Simulation summary

[DFT (PBEsol)] Sc2ZnS4 thiospinel: a-axis lattice constant = 10.40 Å, theoretical density = 3.347 g/cc, mean distance to the closest neighbouring atom = 2.395 Å, average distance between Zn and its 4 nearest neighbours = 2.331 Å; vs lab value: a = 10.481 Å (cubic spinel, powder X-ray diffraction)
[DFT (PBEsol)] NiCuAl2 (P2/m), Zn substituting for Al (next to 6 Al, 2 Cu and 4 Ni), 1 in 16: a-axis lattice constant = 4.279 Å, lattice parameter b = 2.717 Å, unit-cell parameter c = 4.655 Å, mean dopant–neighbour distance over the 12 closest atoms = 2.618 Å, relative change in mean atomic volume = -0.367 %
[DFT (PBEsol)] GaAlN2 (R-3m, No. 166): a-axis lattice constant = 2.924 Å, unit-cell parameter c = 28.68 Å, theoretical density = 5.852 g/cc, mean distance to the closest neighbouring atom = 2.058 Å, minimum interatomic distance = 2.038 Å
[PBE+D3(BJ)] WMoS3Se (Cm, No. 8): a-axis lattice constant = 12.38 Å, lattice parameter b = 3.189 Å, unit-cell parameter c = 5.515 Å, theoretical density = 7.018 g/cc, mean distance to the closest neighbouring atom = 2.421 Å, angle between the a and c axes of the conventional cell = 98.55 degrees